Computed values

the perovskite phase of GdScO3 (film orientation: (001), biaxial strain: -2%, SG: P21/m, axes: pseudocubic, a ≤ b) was studied in r²SCAN+rVV10 (remark: not checked against measurements), where its lattice constant a equals 3.870 angstrom, its cell length b equals 3.870 angstrom, its c equals 4.024 angstrom, its formula unit volume V_fu equals 60.20 Å³, its mean metal–anion–metal bridging angle between octahedra equals 141.1 deg and its max. cell-angle deviation from 90° equals 2.9 deg.
Within r2SCAN meta-GGA, wurtzite GaN alloyed with Sc at 41.7% of the cation sites ((0001) film, equibiaxial strain +3%, one SQS realization, cell contents Ga28Sc20N48) (remark: not checked against measurements) is found to have an a of 3.437 angstrom and a lattice parameter c of 4.986 angstrom.
wurtzite Al0.67Sc0.33N alloyed with Ga at 50% of the cation sites (0 GPa, Ga24Sc16Al8N48 quasirandom supercell, single configuration) was studied in r²SCAN+rVV10, where its a equals 3.287 angstrom and its lattice parameter c equals 5.152 angstrom.
Within DFT (PBEsol), polar orthorhombic (Pca21) ZrO2 with La on 6.25% of the cation sites and compensating vacancies on 1.56% of the O sites ((111) film, equibiaxial strain -2%, one SQS realization, cell contents Zr30La2O63) (remark: not checked against measurements) is found to have an a of 5.238 angstrom, a b-axis length of 5.054 angstrom and a lattice parameter c of 5.108 angstrom.
Within r2SCAN meta-GGA, ZrB2 (zirconium diboride) [P6/mmm, #191] (in the AlB2 structure) is found to have a lattice constant a of 3.168 angstrom and a c of 3.551 angstrom. In the lab, it shows a = 3.17, c = 3.532 Å (polycrystal, X-ray diffraction).
polar o-HfO2 co-doped on the cation sublattice with Y (6.25%) and Ta (6.25%) ((001) film, equibiaxial strain +2%, one SQS realization, cell contents Hf28Y2Ta2O64) was studied in DFT (PBEsol) (remark: not checked against measurements), where its a equals 5.340 angstrom, its b-axis length equals 5.130 angstrom and its lattice parameter c equals 4.995 angstrom.
Within r2SCAN meta-GGA, a random wurtzite Ga0.917Sc0.083N alloy is found to have an a of 3.213 angstrom, a lattice constant c of 5.198 Å, a Ga-N bond length (average) of 1.952 angstrom and a N-Sc bond length (average) of 2.068 angstrom.
Ni2Zn3Si [Fd-3m, #227] was studied in r2SCAN meta-GGA, where its lattice constant a equals 10.590 angstrom. In the lab, it shows a = 10.718 Å (eta (unfilled Ti2Ni type)).
rock salt AlN with Mg on 4.17% of the cation sites and Si on 4.17% of the cation sites (stress-free, one quasi-random Al44Mg2Si2N48 cell) was studied in r²SCAN+rVV10 (remark: not checked against measurements), where its a equals 4.038 angstrom.
wurtzite Al0.67Sc0.33N with Be on 2.08% of the cation sites and O on 2.08% of the anion sites (stress-free, one quasi-random Al31Sc16BeN47O cell) was studied in HSE06 hybrid DFT (remark: not checked against measurements), where its a equals 3.262 angstrom and its lattice parameter c equals 4.985 angstrom.
Within DFT (PBEsol), scandium-doped wurtzite AlN (25% of cation sites) with dopants only in alternate basal planes (Al36Sc12N48 cell at its equilibrium lattice parameters) is found to have an a of 3.219 angstrom and a lattice parameter c of 5.038 angstrom.
L21 Pd2ScAl was studied in r2SCAN meta-GGA (remark: the lattice has imaginary phonons at 295 K in one or more functionals), where its lattice constant a equals 6.3428 angstrom.
Within DFT (PBEsol), wurtzite ZnO with Cd on 8.33% of the cation sites (stress-free, one quasi-random Zn44Cd4O48 cell) (remark: not checked against measurements) is found to have an a of 3.259 angstrom and a lattice parameter c of 5.251 angstrom.
Mg-V co-doped h-BN-like AlN (16.7% Mg, 8.33% V of cation sites), constrained to be planar (0 GPa, Al36Mg8V4N48 quasirandom supercell, single configuration) was studied in DFT (PBEsol) (remark: not checked against measurements), where its a equals 3.349 angstrom and its lattice parameter c equals 4.160 angstrom.
the Ruddlesden-Popper phase Sr2TiO4 with 1 Ca substituted for Sr in a cell of 4 formula units (stress-free, space group Cm, the ideal Ruddlesden-Popper cell's axes a ≤ b) was studied in r²SCAN+rVV10 (remark: not checked against measurements), where its lattice constant a equals 3.869 angstrom, its cell length b equals 3.871 angstrom, its c equals 12.466 angstrom, its formula unit volume V_fu equals 93.37 Å³, its mean metal–anion–metal bridging angle between octahedra equals 178.5 deg and its max. cell-angle deviation from 90° equals 0.1 deg.
Within r²SCAN+rVV10, polar orthorhombic (Pca21) ZrO2 with Sc on 6.25% of the cation sites and compensating vacancies on 1.56% of the O sites ((111) film, equibiaxial strain -2%, one SQS realization, cell contents Zr30Sc2O63) (remark: not checked against measurements) is found to have an a of 5.212 angstrom, a b-axis length of 5.021 angstrom and a lattice parameter c of 5.070 angstrom.